SevenNet-0 (machine-learned potential) run on Ag3AsO3 (space group R3c), +2% biaxial strain in the (0001) plane finished: strain energy per atom = 2.729 meV/atom, average in-plane stress (σxx + σyy)/2 (tensile > 0) = 1.455 GPa
DFT (PBEsol) run on HfPtSe3Te, sheet, -0.8% biaxial strain in its plane finished: strain energy per atom = 1.219 meV/atom, average in-plane stress (tensile positive) = -0.589 N/m
DFT (PBEsol) run on ZrWN2 (space group R-3m), on the lattice of ZrTiN2 finished: density of states N(E) averaged over approximately EF ± 0.2 eV = 0.434 states/eV per atom, Fermi-surface average of vF = 6.547 10⁵ m/s
GFN1-xTB (tight binding) run on Pb6Sn2Se3Te5 (space group Amm2), -1% (001) biaxial strain finished: cell volume per atom = 27 Å^3/atom
PET-OMat-S (machine-learned potential) run on SnGe7Si2 (space group R3m) finished: bulk modulus B0 = 57 GPa
DFT (PBEsol) run on B2 TiPd (space group Pm-3m) finished: ΔHf = -0.5 eV atom⁻¹
AM05 run on CuCo2AlO4 (space group C2/m), +1.5% (001) biaxial strain finished: calculated VBM–CBM gap = 0.0 eV
SCAN run on Mo3Zr2N5 (space group R-3m) finished: cell volume per atom = 11 Å^3/atom
LDA (VWN) run on HgCd3S3Se (space group P3m1) finished: calculated VBM–CBM gap = 0.2 eV
DFT (PBEsol) run on Zr4S3Se5 (space group P3m1) (remark: doubtful: it includes the strain energy of another functional's geometry) finished: ΔHf = -1.4 eV atom⁻¹
DFT (PBEsol) run on ditantalum pentoxide (Ta2O5) (space group Pmmn) finished: cell volume per atom = 14 Å^3/atom [experimental value: Ta2O5 (Pmmm): volume = 12.73 Å³/atom (diffraction)]
MACE-MPA-0+D3(BJ) (machine-learned potential) run on Sn9Si7 (space group Cm) finished: cell volume per atom = 27 Å^3/atom
hybrid DFT (HSE06) run on LaYLu2O6 (space group Pm) finished: calculated VBM–CBM gap = 5.1 eV
DFT (PBEsol) run on arsenic (As), ultrathin sheet finished: valence band maximum below the vacuum level = 4.4 eV
DFT (PBEsol) run on MnFeNi6 (space group P4/mmm), (110) biaxial strain, ε∥ = +3.6%, ε⊥ = 0 finished: mean distance to the closest neighbouring atom = 2.474 Å, shortest Ni–X distance (X in the first shell) = 2.474 Å, longest Ni–X distance (X = first-shell neighbor) = 2.568 Å
r2SCAN+D3(BJ) run on diantimony trisulfide (Sb2S3) (space group R-3m), -1.2% (0001) biaxial strain finished: strain energy per atom = 2.628 meV/atom, average in-plane stress (σxx + σyy)/2 (tensile > 0) = -1.446 GPa
PET-MAD-S 1.6 (machine-learned potential) run on copper indium selenide (CuInSe2) (space group P3m1) finished: ΔHf = -0.5 eV atom⁻¹ [experimental value: CuInSe2 (I-42d): formation enthalpy = -200 kJ/mol]
DFT (PBE) run on RuNi2Ge (space group Fm-3m) finished: cell volume per atom = 13 Å^3/atom
MACE-MPA-0 (machine-learned potential) run on ScFe4AlN2 (space group P-6m2) (remark: not the ground state) finished: ΔHf = 0.0 eV atom⁻¹
DFT (PBEsol) run on SnCuSi2O6 (space group C2/c) finished: cell volume per atom = 13 Å^3/atom
PBE+U run on FeGaF5 (space group Cmcm) finished: net magnetic moment μ = 0.0 μB/atom
SevenNet-0 (machine-learned potential) run on TiCo4Al8 (space group I4/mmm) finished: bulk modulus B0 = 132 GPa
DFT (PBE) run on LiAg (space group Pm-3m), on the lattice of LiPt finished: bulk modulus B0 = 110 GPa
DFT-LDA run on TiF2Br2 (space group Cmmm) finished: calculated VBM–CBM gap = 0.4 eV